PET-MAD-S 1.6 (machine-learned potential) run on ordered Cd0.375Hg0.625S [P3m1] finished: K_0 = 56 GPa
r2SCAN run on IrInP [F-43m], lattice parameters set to IrInAs values finished: computed VBM–CBM gap = 0.0 eV
MACE-MPA-0 (machine-learned potential) run on Fe2Pt2Ni3 [I4/mmm] finished: elastic modulus C44 = 111.9 GPa, Poisson's ratio from the Hill-averaged bulk and shear moduli = 0.315, v_L (polycrystal) = 4.929 km/s, polycrystalline transverse sound velocity = 2.560 km/s, θ_D from elastic constants = 364.4 K
PBE run on A15 V3Ga (remark: doubtful) finished: spin polarization around the Fermi energy = -4.55 %, max. atomic spin moment m_s = 0.185 μ_B
PBE run on CaPd2Si2 [I4/mmm], lattice parameters set to YPd2Si2 values finished: bulk resistivity × MFP, c direction = 11.80 10⁻¹⁶ Ω m²
r2SCAN run on hP12-WB2 finished: lattice parameter a = 3.013 Å, c lattice constant = 13.98 Å, theoretical density = 12.42 g/cm3, avg. NN distance r_NN = 1.937 Å; vs expt.: a = 2.983, c = 13.879 Å (diffraction); WB2 (hexagonal): density = 12.75 g/cm³
LDA run on ordered Al0.5Ga0.5As [Pmn21] finished: total-energy difference E − E(ordered Pm) = -0.002 meV atom⁻¹
PET-OMat-S (machine-learned potential) run on PtIr3Ge4 [Pm] finished: V/N = 16 Å³/atom
PBEsol run on Si3Ge2Sn [P3m1], uniaxial strain ∥ [0001]: -1% finished: DOS near E_F (about ±0.2 eV) = 0.075 states/eV per atom
EAM (force field) run on FePt2Ni9 [Cmmm] finished: lowest optical phonon frequency at Γ (imaginary shown as negative) = 64.38 1/cm
PET-MAD-S 1.6 (machine-learned potential) run on IrCu3 [Cmmm], at 8 GPa finished: V/N = 12 Å³/atom
WC run on ZrS2, two-dimensional crystal, -0.75% uniaxial strain along the shortest lattice vector (remark: without LO-TO splitting) finished: ω_max(Γ) = 347 1/cm
LAK run on Ag3Al [Fm-3m] finished: computed VBM–CBM gap = 0.0 eV
SevenNet-l3i5 (machine-learned potential) run on W2GeSiO8 [I-4] (remark: without LO-TO splitting) finished: ω_max(Γ) = 773 1/cm
LDA run on Se [P3121], (0001)-plane biaxial strain: +0.75% finished: harmonic average of the effective mass of holes over crystal directions = 0.227 m_0; vs expt.: unstrained Se (trigonal, P3121): hole mass = 1.4 m_e (density-of-states)
WC run on Ge3Se2O4 [C2] finished: computed direct band gap = 1.022 eV
PET-MAD-S 1.6 (machine-learned potential) run on ordered Si0.5Ge2.5N4 [I-4] finished: V/N = 11 Å³/atom
r2SCAN run on Sn2Si4CGe5 [Cm], P = 6 GPa finished: longest center-to-vertex distance in the Sn coordination polyhedron = 2.231 Å, volumetric strain = -6.338 %
LDA run on Cd2SbBr [P3m1], P = 8 GPa finished: DOS near E_F (about ±0.4 eV) = 0.210 states/eV per atom
PBE run on ordered Sn0.5Ge0.5Te [C2/m], ordered C2/m structure finished: formation energy from the elements = -0.2 eV atom⁻¹
PBEsol run on BaSnP2O8 [C2/m] finished: V/N = 14 Å³/atom; vs expt.: volume = 14.13 Å³/atom (293 K, diffraction)
PBE run on TaWSi4 [C2/m], +2.4% biaxial (010) strain at constant perpendicular cell length finished: avg. NN distance r_NN = 2.685 Å, minimum first-shell coordination distance d_min of Si = 2.678 Å, longest center-to-vertex distance in the Si coordination polyhedron = 2.756 Å
LDA run on LuGaO3 [P63/mmc], (0001)-plane biaxial strain: +1% (remark: doubtful: it includes the strain energy of another functional's geometry) finished: E_strained − E_unstrained = 3.585 meV atom⁻¹
PBEsol run on VPbO4 [Cmmm], lattice parameters set to VSnO4 values finished: max. atomic spin moment m_s = 0.865 μ_B